Simulation summary

DFT (PBE) predicts that Hf2ZrGeO8 (P2) has an effective mass of electrons of 1.05 m_0.
DFT-LDA gives a 2D sheet of germanium(II) selenide (uniaxial strain εxx = +0.75%, x ∥ shortest lattice vector) a hole eff. mass (directional harmonic avg.) of 0.125 m_0, a strain-induced change in total energy of 0.298 meV/atom and a uniaxial stress (tension positive) of 0.325 N/m.
GFN1-xTB (tight binding) predicts that ordered Si2.5Ge0.5C2 (P3m1) (under an applied pressure of 16 GPa) has a density of electronic states g(E) within roughly 0.2 eV on either side of the Fermi level of 0.107 states/eV per atom.
PET-OMAD-S (machine-learned potential) predicts that Nb2SiC (P4/mmm) has a min. optical phonon freq. at Γ (imag. as negative) of -129.1 1/cm.
DFT-LDA gives diantimony tritelluride (R-3m) (uniaxially strained by +0.75% along [11-20]) an atomic volume of 31.4 Å^3/atom. Experiment gives unstrained Sb2Te3 (R-3m) a volume of 31.97 Å³/atom (302 K, diffraction).
DFT (PBE) gives FeB-type TiSi (Pnma) (+2% uniaxial strain along [100]) a density of electronic states g(E) within roughly 0.2 eV on either side of the Fermi level of 0.330 states/eV per atom, a strain-induced change in total energy of 3.052 meV/atom and an axial stress under uniaxial loading (tensile positive) of 3.215 GPa.
WC gives quicksilver (P6/mmm) (uniaxially strained by +1.6% along [0001], zero transverse strain) (remark: doubtful) a density of electronic states g(E) within roughly 0.2 eV on either side of the Fermi level of 0.184 states/eV per atom.
PET-MAD-S 1.6 (machine-learned potential) predicts that CGeSi14 (P-42m) has a bulk modulus K of 96 GPa.